formula  space group  case  theory  remark  result  experiment
Mn$_2$PbGeO$_6$  No. 99  -  PBE  doubtful  N(E) within ~0.2 eV of E$_F$ 0.107 states/eV per atom; spin polarisation in the vicinity of the Fermi level 93.24 %  -
NiPdCoFe  No. 47  -  RPBE  -  N(E) within ~0.2 eV of E$_F$ 0.668 states/eV per atom; spin polarisation in the vicinity of the Fermi level -58.56 %; maximum local spin moment 2.872 Bohr magnetons  -
VMoSeTe3  -  sheet, +1.2% biaxial strain in its plane  PBE  -  N(E) within ~0.2 eV of E$_F$ 0.477 states/eV per atom; spin polarisation in the vicinity of the Fermi level -27.32 %; maximum local spin moment 0.741 Bohr magnetons  -
Pd  Fm-3m  at 3 GPa  r²SCAN  -  N(E) within ~0.2 eV of E$_F$ 2.038 states/eV per atom; average Fermi velocity 2.976 10⁵ m/s; melting point 1677 K  Pd (cubic, Fm-3m) at ambient pressure: melting point = 1554.8 °C
Ag2PdPbO4  I-4m2  at 3 GPa  r²SCAN  -  N(E) within ~0.2 eV of E$_F$ 0.404 states/eV per atom  -
Al$_5$Cu$_3$  No. 6  -1% uniaxial strain along [100]  PBE  -  N(E) within ~0.2 eV of E$_F$ 0.299 states/eV per atom; uniaxial stress (tension positive) -1.526 GPa  -
bcc Fe  Im-3m  -  RPBE  -  N(E) within ~0.2 eV of E$_F$ 0.995 states/eV per atom; average Fermi velocity 3.753 10⁵ m/s; spin polarisation in the vicinity of the Fermi level 42.32 %; Hill-averaged shear modulus G$_H$ 70.69 GPa; aggregate Young's modulus Y (VRH) 186.0 GPa; c$_{11}$ 240.9 GPa  shear modulus = 82 GPa (α bcc), Young's modulus = 212 GPa (polycrystal, 293 K, flexural resonance), C11 = 231.4 GPa (α, single crystal)
Cu$_2$Ru  No. 225  -  PBEsol  doubtful  N(E) within ~0.2 eV of E$_F$ 0.674 states/eV per atom; average Fermi velocity 2.425 10⁵ m/s; spin polarisation in the vicinity of the Fermi level -37.73 %  -